formula, space group, case, method, remark, result, measured
hexagonal titanium(IV) oxide (TiO2), "P6222, no. 180", -, GLLB-SC, -, calculated minimum direct energy gap 5.954 eV, "TiO2 (anatase, I41/amd): smallest direct gap 3.98 eV (experiment quoted from earlier work)"
hexagonal tantalum(IV) carbide (TaC), "P63/mmc, no. 194", starting from the wurtzite structure, r2SCAN+rVV10, -, bulk modulus 271 GPa, TaC (Fm-3m): bulk modulus 330 GPa
Sb2Se2Te, -, "two-dimensional crystal, biaxially strained in plane by +1.5%", PBEsol, -, effective mass of electrons 0.10 m₀, -
rutile vanadium(IV) oxide, -, -, TPSS, -, magnetic moment per atom 0.33 μB/atom, -
trigonal ordered W0.25Mo0.75S1.5Se0.5, "P3m1, no. 156", "(0001) biaxial strain, ε_∥ = +3%, ε_⊥ = 0", GFN1-xTB (tight binding), doubtful: it relaxed to a cell whose proportions differ from the given one's by over 8%, total energy per atom referenced to zero strain 18.23 meV atom⁻¹; average of the two in-plane principal stresses (tension taken as positive) 5.143 GPa, -
w-boron nitride, -, "uniaxial [0001] strain of +2%, laterally clamped", PBEsol, -, total (electronic + ionic) dielectric constant 7.0, unstrained BN (phase not stated): static permittivity 7.1
hexagonal AlBP2, "P-6m2, no. 187", -, PET-OMat-S+D3(BJ) (machine-learned potential), -, elastic constant C44 1.49 GPa; VRH Poisson's ratio 0.382, -
WMoSe4, P-6m2, -0.75% biaxial strain in the (0001) plane, LDA, -, calculated E_g 0.78 eV, "Mo0.5W0.5Se2 (monolayer, P63/mmc): optical gap 1.57 eV (monolayer, 300 K, photoluminescence)"